Simulation summary

ThCr2Si2-type BaRh2As2 was studied in TM, where its electronic density of states near the Fermi level (within about 0.2 eV) equals 0.631 states/eV per atom.
YAu2Al (space group Fm-3m, #225) was studied in r2SCAN, where its electronic density of states near the Fermi level (within about 0.2 eV) equals 0.401 states/eV per atom and its average vF equals 8.313 10⁵ m/s.
TiAg (space group Pmma) was studied in r2SCAN, where its electronic density of states near the Fermi level (within about 0.2 eV) equals 0.732 states/eV per atom, its average vF equals 3.802 10⁵ m/s, its spin polarization around the Fermi energy equals -0.82 % and its highest spin magnetic moment among all atomic sites equals 1.137 μB.
MgHgS2 (space group I41/amd) (on the lattice of MgCdS2) was studied in PBEsol, where its electronic density of states near the Fermi level (within about 0.2 eV) equals 0.145 states/eV per atom.
NbMo2Si6 (space group C222) (+1% biaxial strain in the (001) plane) was studied in rMS-RPBEl, where its electronic density of states near the Fermi level (within about 0.2 eV) equals 0.271 states/eV per atom.
Within r2SCAN, TaNbCSn (space group P-3m1) (on the lattice of VNbCSn) is found to have an electronic density of states near the Fermi level (within about 0.2 eV) of 0.368 states/eV per atom.
Ca3AlO (space group Pm-3m, #221) was studied in HSE03, where its electronic density of states near the Fermi level (within about 0.2 eV) equals 0.546 states/eV per atom.
Within PBEsol, ZrVC (space group C2/m, #12) (on the lattice of ZrTiC) is found to have an electronic density of states near the Fermi level (within about 0.2 eV) of 0.835 states/eV per atom, an isotropically averaged Drude plasma energy of 2.627 eV and a direction-averaged ρλ of 17.57 10⁻¹⁶ Ω m².
AlB2-type CrB2 (space group P6/mmm, #191) was studied in PBEsol, where its electronic density of states near the Fermi level (within about 0.2 eV) equals 0.862 states/eV per atom, its average vF equals 2.708 10⁵ m/s, its spin polarization around the Fermi energy equals 56.24 % and its highest spin magnetic moment among all atomic sites equals 0.544 μB. When it is measured, the ordered moment is 0.5 μB (hexagonal C32 (AlB2-type), single crystal, for Cr, neutron scattering).
Within vdW-DF3-opt2, VAg (space group Pmma, #51) is found to have an electronic density of states near the Fermi level (within about 0.2 eV) of 0.963 states/eV per atom and an average vF of 2.976 10⁵ m/s.
Within MS-PBEl, ordered NiGa0.5Al0.5 (space group Fm-3m, #225) is found to have an electronic density of states near the Fermi level (within about 0.2 eV) of 0.421 states/eV per atom and an average vF of 7.223 10⁵ m/s.
Co3Si (space group Pm-3m) was studied in OFR2, where its electronic density of states near the Fermi level (within about 0.2 eV) equals 1.306 states/eV per atom, its average vF equals 1.934 10⁵ m/s, its spin polarization around the Fermi energy equals -40.28 % and its highest spin magnetic moment among all atomic sites equals 0.342 μB.